L12 Fe$_{3}$Ga (Pm$\bar{3}$m) by revPBE -> atomic volume 12.6 Å^3/atom; vs expt.: volume 12.67 Å³/atom (diffraction)
Hf$_{3}$Si$_{3}$N$_{8}$ (Imm2) by MACE-MPA-0 (machine-learned potential) -> lowest zone-centre optic mode frequency (negative when imaginary) -194.3 cm^-1
wurtzite CdSe (P63mc), +3% uniaxial strain along [11-20] by Stillinger-Weber (force field) -> atomic volume 28.1 Å^3/atom; vs expt.: unstrained CdSe (P63mc): volume 28.05 Å³/atom (diffraction)
CaAl$_{2}$ (I4/mmm) by PET-OMAD-S (machine-learned potential) -> C$_{44}$ 35.41 GPa
TaV$_{3}$O$_{8}$ (Cmmm) by DFT (PBEsol) -> formation energy -2.56 eV per atom
ZnHgTe2 (P3m1) by Stillinger-Weber (force field) -> C$_{44}$ 13.67 GPa, Poisson's ratio (Voigt–Reuss–Hill average) 0.341, longitudinal wave speed c$_{L}$ in a polycrystal 3.179 km s⁻¹, speed of sound (shear waves, polycrystal) 1.563 km s⁻¹, Θ$_{D}$ (elastic) 166.5 K
WMo$_{3}$S$_{4}$Se$_{4}$ (Pm), +2% biaxial strain in the (001) plane by GFN1-xTB (tight binding) (remark: doubtful: it relaxed to a cell whose proportions differ from the given one's by over 8%) -> electron band mass 0.83 m_e
Sc$_{4}$AlGaN$_{6}$ (C2/m), +2.4% biaxial strain in the (001) plane by DFT (r2SCAN) -> lowest zone-centre optic mode frequency (negative when imaginary) -73.61 cm^-1, mean high-frequency relative permittivity 8.339, orientationally averaged refractive index in the long-wavelength limit 2.888
HfO2 (P42/nmc), -2% biaxial strain in the (110) plane by WC -> strain-induced change in total energy 12.99 meV per atom, average in-plane stress (tensile positive) -10.21 GPa
Ti$_{2}$ZrN$_{3}$ (P2/m) by LAK -> theoretical E$_{g}$ 0.00 eV
hexagonal boron nitride, +0.75% uniaxial strain along [1-100] by PBE0@PBE -> theoretical E$_{g}$^dir 5.562 eV; vs expt.: BN (hexagonal (layered), P63/mmc): smallest direct gap 6.42 eV (film, 300 K, photocurrent excitation spectroscopy)
InAl$_{2}$Sb$_{3}$ (P3m1) by PET-OMAD-S (machine-learned potential) -> formation energy -0.09 eV per atom
Mg3FeSi2O8 (Pmc21), +2.25% uniaxial strain along [010] by DFT (r2SCAN) -> unit cell dimension a 5.990 Å, lattice parameter b 4.856 Å, c 10.16 Å, crystal density 3.516 g/cm^3, mean nearest-neighbor separation 1.759 Å, distance from magnesium to the closest atom in its first coordination shell 2.052 Å
Ba2FeTaO6 (P4/mmm), -3% biaxial strain in the (001) plane, other dimensions held by DFT (PBE) (remark: not the ground state) -> density of states within about 0.2 eV of the Fermi energy 0.222 states/eV per atom, spin polarisation in the vicinity of the Fermi level -51.27 %, largest single-site spin moment (m$_{max}$) 3.198 μB, strain-induced change in total energy 31.93 meV per atom, average in-plane stress (tensile positive) -12.82 GPa
Ta$_{2}$NbCo$_{9}$ (P4/mmm), +1.5% uniaxial strain along [110] by DFT (PBE) -> unit cell dimension a 3.664 Å, c 10.84 Å, crystal density 11.24 g/cm^3, mean nearest-neighbor separation 2.570 Å, distance from niobium to the closest atom in its first coordination shell 2.570 Å, d$_{max}$ from Nb to its first coordination shell 2.611 Å
MoReSe$_{4}$ (P$\bar{6}$m2), at 2 GPa by r2SCAN+rVV10 -> density of states within about 0.2 eV of the Fermi energy 0.493 states/eV per atom
Hf (Fm-3m) by DFT (PBEsol) -> atomic volume 21.7 Å^3/atom; vs expt.: Hf (P63/mmc): volume 22.35 Å³/atom (diffraction)
Ti$_{2}$AuCu (P4mm) by WC -> density of states within about 0.2 eV of the Fermi energy 0.554 states/eV per atom, average Fermi velocity 3.915 10⁵ m/s
cubic perovskite SrTaO3 (Pm-3m) by DFT (PBEsol) -> atomic volume 13.0 Å^3/atom
Zn$_{5}$S$_{2}$Te$_{3}$ (R3m), -1.5% uniaxial strain along [1-100] by Stillinger-Weber (force field) -> atomic volume 24.9 Å^3/atom
GeSi14C (P3m1), +0.8% uniaxial strain along [11-20] by DFT (r2SCAN) -> theoretical E$_{g}$ 0.00 eV
Cs6Mn2O5 (P42/mnm) by DFT (r2SCAN) -> largest single-site spin moment (m$_{max}$) 4.250 μB
trigonal Ga2InAlO6 (#164), biaxially strained by +0.5% in the (0001) plane by DFT (PBEsol) -> strain component in the direction normal to (0001) -0.409 %
RbGaCuP2 (P-4m2) by DFT (LDA) (remark: doubtful) -> density of states within about 0.2 eV of the Fermi energy 0.216 states/eV per atom
NiSnO3 (R3c) by DFT (r2SCAN) -> formation energy -1.60 eV per atom
MnFePdNi$_{5}$ (Immm), -1.2% biaxial strain in the (010) plane by MACE-MPA-0 (machine-learned potential) -> atomic volume 11.8 Å^3/atom
Zn$_{4}$S$_{2}$SeTe (P3m1), +3% uniaxial strain along [0001] by DFT (PBEsol) -> unit cell dimension a 3.928 Å, c 13.39 Å, crystal density 4.940 g/cm^3, mean nearest-neighbor separation 2.408 Å, distance from zinc to the closest atom in its first coordination shell 2.354 Å, d$_{max}$ from Zn to its first coordination shell 2.661 Å
Sr$_{2}$HfTiO$_{6}$ (Amm2), +3% biaxial strain in the (100) plane by DFT (PBE) -> d$_{max}$ from Sr to its first coordination shell 3.439 Å, strain component in the direction normal to (100) -1.706 %
Nb$_{2}$S$_{3}$Se (P$\bar{6}$m2), P3m1 order with 15% unlike pairs by GFN1-xTB (tight binding) -> atomic volume 16.4 Å^3/atom
WSeTe, sheet by hybrid DFT (HSE06) -> theoretical E$_{g}$^dir 2.003 eV
Ge$_{4}$S$_{2}$SeTe (I$\bar{4}$m2), at 4 GPa by DFT (PBE) -> atomic volume 21.3 Å^3/atom
Ni$_{5}$Au$_{2}$ (C2/m), -1% biaxial strain in the (001) plane by DFT (PBE) -> d$_{max}$ from Ni to its first coordination shell 2.740 Å, strain component in the direction normal to (001) 1.254 %